First-principles data

formula & space group & case & theory & result & lab value \\
\hline
Sr2PtAs2 & Cmc21 & temperature: 300 & r2SCAN+rVV10 & lattice thermal conductivity along the most conductive direction at 300 K (BTE, r2SCAN) 4.94 W m⁻¹ K⁻¹; mean κ_lat at 300 K with no phonon–isotope scattering (r2SCAN phonon BTE) 3.00 W m⁻¹ K⁻¹; four-phonon contribution to the total scattering rate of heat-carrying phonons at 300 K (BTE, r2SCAN) 5.6 %; phonon mean free path at 50% cumulative lattice thermal conductivity at 300 K (BTE, r2SCAN) 24.2 nm; lattice thermal conductivity κ_a at 300 K from r2SCAN BTE calculations 4.94 W m⁻¹ K⁻¹; κ_lat,b (300 K, BTE, r2SCAN) 2.28 W m⁻¹ K⁻¹ & - \\
MgMnNiAl & F-43m, no. 216 & - & r2SCAN & G-modulus 46 GPa; Young's modulus E 122 GPa & - \\
Ag7Cd3Ga9Te20 & R3 & - & r2SCAN+rVV10 & atomic volume 29.4 Å³/atom & - \\
Ag₂MgTe₂ & P4₂/nmc, no. 137 & - & DD-r2SCANH with spin-orbit coupling & DD-r²SCANH E_g(min. direct) − E_g(fundamental) 0.00 eV & - \\
niobium trisulfide-I & - & - & HSE06 & calculated band gap 1.09 eV & band gap = 1.0 eV (photoconduction edge) \\
Zr₅O₂ & C2/c, no. 15 & - & r2SCAN & electron–phonon coupling constant times mean square phonon energy in r2SCAN 177 meV²; logarithmic average phonon frequency ω_log in r2SCAN 19.8 meV & - \\
CdS & R3m & - & r2SCAN & atomic volume 25.3 Å³/atom & CdS (F-43m): volume = 24.81 Å³/atom (diffraction) \\
Bi₂Ta₃Nb₃S₁₂ & P-62m, no. 189 & temperature: 300 & HSE06 & relative contribution of four-phonon processes to the scattering of heat-carrying modes at 300 K, from the Boltzmann transport equation with HSE06 6.3 %; phonon mean free path at which the normalized cumulative κ_L reaches 0.5 (BTE with HSE06, T = 300 K) 42.7 nm & - \\
Li₂BiSbSe₄ & C2, no. 5 & - & HSE06 & calculated smallest direct band-gap energy E_g,dir 0.79 eV & - \\
ScV₂MoC₃H(1 0 0) surface & C2/m, no. 12 & - & r2SCAN & specific surface energy 1.58 J m-2 & - \\
Sn₇Te₃S₁₀Cl₈ & P1, no. 1 & gap: HSE06, wavelength: 193, period: 100, width: 30, height: 150 & r2SCAN+rVV10 with the gap of HSE06, with independent particles & refractive index n of the film at 193 nm 2.26; extinction coefficient k of the film at 193 nm 1.41 & - \\
BaPdP & P2₁/c, no. 14 & - & r2SCAN+rVV10 & magnetization M 0.00 μB per atom & - \\